1. intermetallic V5Cr4 [I4/mmm], (110) surface plane, 6.1 Å film: r²SCAN density of states N(E) averaged over approximately EF ± 0.2 eV 1.127 states/eV per atom
2. intermetallic Ta4W3Mo4 [C2/m]: r²SCAN density of states N(E) averaged over approximately EF ± 0.4 eV 0.526 states/eV per atom
3. F3 Ir2 O2 [C2/c], (001) surface plane, 5.4 Å film: GGA-PBEsol work function Φ 6.4 eV
4. palladium platinum germanide Pd5PtGe8 [P2/m]: GGA-PBEsol mean separation ⟨d⟩ between platinum and its 8 closest neighbors 2.617 Å, mean separation ⟨d⟩ between palladium and its 8 closest neighbors 2.603 Å
5. half-Heusler TmNiSb: GGA-PBEsol a-axis lattice constant 6.256 Å; vs measured: a = 6.241 Å (diffraction)
6. intermetallic Ca3Pd2 [P4/mbm], neutral Va_Ca (4-fold site), 30-atom cell: r²SCAN density of states N(E) averaged over approximately EF ± 0.4 eV 0.440 states/eV per atom
7. Ga2Al3AsSb4 [Cm], (010) surface, 6.4 Å film: HSE06 calculated band gap Eg 0.6 eV
8. intermetallic ScCuIn [P63/mmc], neutral Sc_i, 36-atom cell, from the pure elements: HSE06 (remark: doubtful: it includes the strain energy of another functional's geometry) formation energy E_f 1.6 eV
9. yttrium lutetium oxide YLuO3 [R3c]: GGA-PBEsol bulk modulus B0 153 GPa
10. intermetallic YPd5Al2 [I4/mmm], (100) surface plane, 6.1 Å film: HSE06 (remark: doubtful) density of states N(E) averaged over approximately EF ± 0.2 eV 0.244 states/eV per atom
11. NbRhAu [I4mm], (110) surface, 4.7 Å film: r2SCAN+SOC density of states N(E) averaged over approximately EF ± 0.2 eV 0.768 states/eV per atom
12. C2 In1 P1 Ti4 [P-6m2], (11-20) surface plane, 4.7 Å film: r²SCAN work function Φ 4.0 eV
13. Mg1 S7 Te1 Zn7 [P1], neutral Va_S (site 3 of 7), 32-atom cell, from the pure elements: HSE06 (remark: doubtful: it includes the strain energy of another functional's geometry) formation energy E_f 3.7 eV
14. michenerite (PdBiTe): r2SCAN+SOC density of states N(E) averaged over approximately EF ± 0.4 eV 0.452 states/eV per atom
15. calcium yttrium hafnium arsenide Ca3YHf2As6 [C2/m], neutral Va_As (site 2 of 2), 36-atom cell: HSE06 density of states N(E) averaged over approximately EF ± 0.4 eV 0.074 states/eV per atom
16. yttrium iridium silicide YIrSi [Pnma], (010) surface plane, 8.4 Å film: HSEsol density of states N(E) averaged over approximately EF ± 0.2 eV 0.402 states/eV per atom
17. ordered Cd0.5Zn0.5S [Pmm2], neutral Zn_Cd (site 2 of 2), 24-atom cell, from the pure elements: r²SCAN formation energy E_f -0.4 eV
18. At1 Br1 Mg1 [C2/m], Na_Mg, 1 in 12: rVV10 (remark: doubtful) net spin magnetic moment per cell 0.383 μ_B, maximum atom-resolved spin moment 0.039 μ_B
19. Y5Si3 [P63/mcm], Ca substituting for Y (15-fold site), 5% Ca: optB88-vdW density of states N(E) averaged over approximately EF ± 0.4 eV 0.636 states/eV per atom
20. hafnium zirconium tungsten carbide HfZrW2C4 [C2/m], (010) surface plane, 7.9 Å film: HSE12s density of states N(E) averaged over approximately EF ± 0.2 eV 0.322 states/eV per atom
21. Nb2Pt3 [C2/m], Au substituting for Pt (next to 8 Nb and 4 Pt), 1 in 21: HISS density of states N(E) averaged over approximately EF ± 0.4 eV 0.436 states/eV per atom
22. intermetallic Zr6MoAg [C2/m], Pb_Mo, 1 in 4: r2SCAN+SOC (remark: doubtful: it includes the strain energy of another functional's geometry) substitutional energy -0.8 eV
23. intermetallic Ni2AgIn2, film with its surfaces parallel to the (11-20) planes, about 9 Å thick: r²SCAN work function Φ 4.4 eV
24. CaPd4Ge2 [P42/mnm], (001) surface, 5.8 Å film: r2SCAN-L (remark: doubtful: it includes the strain energy of another functional's geometry) surface formation energy 1.2 J m-2
25. 6H-ZnS [P63mc], B substituting for Zn (site 2 of 3), 1 in 18: N12 (remark: doubtful) net spin magnetic moment per cell 0.202 μ_B, maximum atom-resolved spin moment 0.019 μ_B
26. SeO2 [Pmc21], Pb substituting for Se (site 2 of 2), 25% Pb: rVV10 ⟨d⟩ from the doped site to its 3 NNs 2.186 Å, per-atom volume change ΔV/V0 4.210 %
27. KPbP [P63mc], neutral K-on-Pb antisite, 24-atom cell: vdW-DF2 net spin magnetic moment per cell 1 μ_B, maximum atom-resolved spin moment 0.155 μ_B
28. cadmium sulfide CdS [Pmmn], As_S (site 1 of 2), 1 in 12: HSE06 (remark: doubtful) net spin magnetic moment per cell 0.500 μ_B, maximum atom-resolved spin moment 0.130 μ_B
29. intermetallic Au3Sn3Bi [R-3]: r2SCAN+SOC density of states N(E) averaged over approximately EF ± 0.4 eV 0.406 states/eV per atom
30. titanium fluoride TiF3 [Pm-3m]: TM density of states N(E) averaged over approximately EF ± 0.4 eV 0.549 states/eV per atom, spin polarization near the Fermi level 98.05 %, maximum atom-resolved spin moment 0.914 μ_B
31. wolframite-type ScNbO4 [P2/c], Te_Nb, 1 in 4: LAK net spin magnetic moment per cell 1 μ_B, maximum atom-resolved spin moment 0.196 μ_B
32. K2 Mg3 P4 Si1 [C2]: r2SCAN+SOC calculated widest DOS gap near the Fermi level EF 1.620 eV, calculated energy gap between occupied and unoccupied states 1.620 eV